Formula, Space group, Case, observed, Theory, Remark, Result
NiPt, R-3m, -, "NiPt (P4/mmm): formation enthalpy = -19 kJ/mol (298 K, calorimetry)", PBEsol, -, E_f -0.05 eV per atom
NiSi2, Fm-3m, +1.5% uniaxial strain along [001], -, PBEsol, -, lowest optical phonon frequency at Γ (imaginary shown as negative) 307.8 cm⁻¹
LuSiGeNbO8, I-4m2, at 4 GPa, -, PBE, -, static k value 16.3
Nb₃AsP₂, C2, under biaxial strain of +1.6% in the (001) plane, -, r2SCAN, -, longest P–X distance (X = first-shell neighbor) 2.624 Å; ε⊥ (normal to the (001) plane) -0.687 %
CuIn₂SnO₆, P-6m2, under biaxial strain of -0.5% in the (0001) plane, -, PBEsol, -, atomic volume 12.5 Å^3/atom
ZrTi₂VO₈, Cm, -, -, PBE, doubtful, mh* (harmonic average over directions) 4.362 m₀
alpha-cristobalite GeO2, P41212, -1.6% biaxial strain in the (001) plane, "unstrained GeO2 (rutile, P42/mnm): band gap = 4.6 eV (single crystal, spectroscopic ellipsometry)", HSE06, -, calculated energy band gap 4.97 eV
Ni₃Pd₃Sn₂, Pmm2, -, -, PBE, -, E_f -0.29 eV per atom
ordered AlP₀.₅Sb₀.₅, R3m, -, -, revPBE+D3(BJ), -, E_f -0.22 eV per atom
K₃As₅O₉, P31m, -, -, PBEsol, without LO-TO splitting, top zone-centre optical mode 836 cm⁻¹
AgCuAu, I4mm, at p = 16 GPa, -, LDA, -, atomic volume 13.5 Å^3/atom
CuCd, Pm-3m, under biaxial strain of +0.5% in the (001) plane, -, PET-OMat-S (machine-learned potential), without LO-TO splitting, top zone-centre optical mode 155 cm⁻¹
RbF, Fm-3m, on the lattice of CsF, "unstrained RbF (NaCl structure, Fm-3m): band gap = 10.3 eV", GW (G0W0 from PBE), -, calculated energy band gap 8.05 eV
ordered WS₀.₅Se₁.₅, -, "nanosheet, +1% in-plane uniaxial strain perpendicular to the shortest lattice vector", -, PBE, doubtful, EA 3.54 eV
Sn₂PbSi₅, Cmm2, "under biaxial strain of +2% in the (001) plane, other dimensions fixed", -, r2SCAN, -, DOS within ~0.2 eV of EF 0.036 states/eV per atom; strain-induced change in total energy 9.164 meV atom⁻¹; mean in-plane stress σ∥ (positive = tensile) 2.763 GPa
α-Si₃N₄, -, uniaxial [0001] strain of -2.4%, "unstrained Si3N4 (P31c): optical gap = 5.6 eV (powder, diffuse reflectance edge)", GFN1-xTB (tight binding), -, "calculated direct gap Eg,dir 4.611 eV"